Calculated properties

MnRu2Se5 (Pmn21)
functional: r2SCAN+rVV10
formation energy from the elements: -0.59 eV/atom

BeSiN2 (P-4m2)
functional: r2SCAN, at 300 K with vibrations
r2SCAN volume at 300 K including vibrational effects: 8.37 Å³ per atom
experimental value: BeSiN2 (Pna21): volume = 8.36 Å³/atom (diffraction)

SrRu2O4 (P4_2/mmc)
functional: DFT (r2SCAN)
density ρ: 5.27 g/cm³
energy above the lowest-energy combination of other phases: 182 meV/atom
cohesive energy: 5.22 eV/atom

ZnRh2SiS6 (C2/m)
functional: r2SCAN+rVV10
cell volume per atom: 17.6 Å³ per atom

Ba3ScRhBi4 (P2_1/m)
functional: DFT (r2SCAN)
density ρ: 7.20 g/cm³
energy above the lowest-energy combination of other phases: 172 meV/atom
cohesive energy: 3.58 eV/atom

ScZrN (P3m1)
functional: DFT (r2SCAN)
formation energy from the elements: -1.44 eV/atom

Si2CO2 (C2)
functional: r2SCAN+rVV10
magnetic moment: 0.00 Bohr magnetons per atom

Sr4CaSi2 (C2/m)
functional: DFT (r2SCAN)
cell volume per atom: 35.4 Å³ per atom

Y2ScFe6Os3B6 (R-3m)
functional: DFT (r2SCAN)
highest magnetic moment on any atom: 2.16 Bohr magnetons
magnetisation μ0M: 0.00 T
unsigned degree of spin polarisation at EF: 0.00 %
E(lowest non-FM order) − E(FM): -27 meV per magnetic atom

Fe5CoSn2 (Amm2), double counting: fixed, bands: r2scan, kelvin: 600
functional: r2SCAN+DMFT at 600 K with a fixed double counting, paramagnetic
DMFT gap in the paramagnetic phase: 0.0 eV
largest PM-state long-lived site magnetic moment along one axis calculated with DMFT: 1.90 Bohr magnetons
largest instantaneous local magnetic moment along one axis from DMFT: 2.39 Bohr magnetons

BiNiO2F (Imma)
functional: hybrid DFT (HSE06)
computed band gap: 2.87 eV

LiAlO2 (I-42d)
functional: r2SCANh
magnetic moment: 0.00 Bohr magnetons per atom